Calculated properties

1. FeIr4Zn2Sn (P4/mmm): PBEsol Hill-averaged shear modulus GH 91.66 GPa, Young's modulus (Voigt–Reuss–Hill average) 244.0 GPa, C11 384.1 GPa, C12 133.2 GPa, C13 201.4 GPa, C33 323.4 GPa
2. orthorhombic C3H3BrO2 (Cmc2_1, orthorhombic): OFR2 median optical transition energy 8.255 eV
3. hexagonal UIr3B2 (P6/mmm, hexagonal), +1.5% uniaxial strain along [0001]: r²SCAN average volume per atom 13.6 Å³/atom; vs expt.: unstrained UIr3B2 (P6/mmm): volume = 13.24 Å³/atom (diffraction)
4. monoclinic Mg2Cd3ZnO6 (P2/m, monoclinic): HSE06@PBE calculated energy band gap 1.54 eV
5. ZrAuF6 (Fm-3m): PBEsol electronic density of states near the Fermi level (within about 0.2 eV) 0.721 states/eV per atom
6. rhombohedral Ag3TeSe3Br (R3m, rhombohedral): PBEsol E_form -0.11 eV/atom
7. WNi7 (P-6m2): PBEsol+DMFT highest long-lived on-site d-electron moment in the paramagnetic (PM) phase 0.300 μ_B, maximum short-time (τ = 0) d-shell moment 1.045 μ_B, quasiparticle mass enhancement 1.648
8. orthorhombic Pt3Rh2CuAl6 (Cmmm, orthorhombic): PET-OMat-S (machine-learned potential) average volume per atom 14.1 Å³/atom
9. rhombohedral In3Al2N2P3 (R3m, rhombohedral): HSE06 (remark: doubtful: it includes the strain energy of another functional's geometry) E_form -0.30 eV/atom
10. triclinic C14H14N4O6 (P-1, triclinic), -1.5% uniaxial strain along [100]: r2SCAN+D3(BJ) lowest zone-center optical phonon frequency (negative if imaginary) 46.18 cm-1
11. rhombohedral Mg2Hg2S3Se (R-3m, rhombohedral): PET-OMat-S (machine-learned potential) (remark: without LO-TO splitting) highest Γ-point phonon frequency 316 cm-1
12. InSbSeTe2 (R3m), at 4 GPa: rev-vdW-DF2 reflectivity at 589 nm 63.08 %, RI at 589 nm 4.498, extinction coefficient k at 589 nm 4.301, RI at 193 nm 1.366, extinction coefficient k at 193 nm 1.710